DFT results

With r2SCAN, we obtain for Sn2S3Te in P3m1 a density of electronic states g(E) within roughly 0.4 eV on either side of the Fermi level of 0.196 states/eV per atom.

With PBE, we obtain for Pb substituting for Ti in a sheet of TiCl3 (25% Pb) a thickness excluding van der Waals radii of 2.993 angstrom, an average of the 6 shortest interatomic distances from the doping site of 2.882 angstrom and a relative change in area per atom of 15.89 %.

Calculations on the (010) surface of CoNiGeSi in Pmc21 (5.8 Å film) with r2SCAN yield a specific surface energy of 2.18 J m⁻².

With PET-OMat-S (machine-learned potential), we obtain for a neutral germanium vacancy defect (site 6 of 6) in SiGe in P1, No. 1 (germanium-rich, 24 atoms/cell) an energy of formation of 2.39 eV.

With PBE, we obtain for Al6AsP2Sb3 in Cm, No. 8 a hole conductivity effective mass (directional harmonic mean) of 0.212 m0, a Voigt–Reuss–Hill shear modulus of 34.83 GPa, a Young's modulus (Voigt–Reuss–Hill average) of 87.45 GPa, a maximum zone-centre vibrational frequency of the computational cell of 395.1 cm-1, an E_mix (ref. Al2AsSb and Al2PSb, both R3m) of -0.394 meV atom⁻¹ and a Poisson's ratio (Hill) of 0.255.

Calculations on In4GaAs5 in Cm, No. 8 with r2SCAN yield a unit cell dimension a of 7.380 angstrom, a length of lattice vector b of 4.261 angstrom and a c of 17.58 angstrom.

Calculations on V2O2ClBr in Pmm2 with PBE+D3(BJ) yield a DOS at the Fermi level of 0.813 states/eV per atom, a spin polarisation of the electronic states near the Fermi level of 100 % and a maximum local spin moment of 1.905 Bohr magnetons.

Calculations on a two-dimensional (2D) nanosheet of TiPBr in Pmmn, No. 59 (1L) with PET-OMAD-S (machine-learned potential) (remark: doubtful: it includes the strain energy of another functional's geometry) yield a ΔHf of -1.01 eV per atom.

With PBE, we obtain for Hf2AsO2Br in P2_1, No. 4 a volumetric mass density of 8.986 g/cc, a ⟨dNN⟩ of 2.272 angstrom, a unit cell dimension a of 5.798 angstrom, a length of lattice vector b of 5.808 angstrom, a c of 5.974 angstrom and a β (conventional cell) of 92.39 degrees.

Calculations on Mg3Zn2CdS3Se3 in P31m, No. 157 with PBEsol yield a bulk modulus K of 58 GPa.

With PET-MAD-S 1.6 (machine-learned potential), we obtain for the (100) surface of YVO4 in I41/amd (7.1 Å film) a specific surface energy of 0.62 J m⁻².

Calculations on a two-dimensional (2D) nanosheet of 2H-tungsten disulfide in P6_3/mmc, No. 194 (N = 4 layers) with r²SCAN+rVV10 yield a theoretical lowest direct bandgap of 1.952 eV. In experiments on WS2 (P63/mmc), the smallest direct gap is 1.97 eV (roughly, as the A exciton's energy, at an unstated temperature, by spectroscopic ellipsometry, on exfoliated multilayer flakes).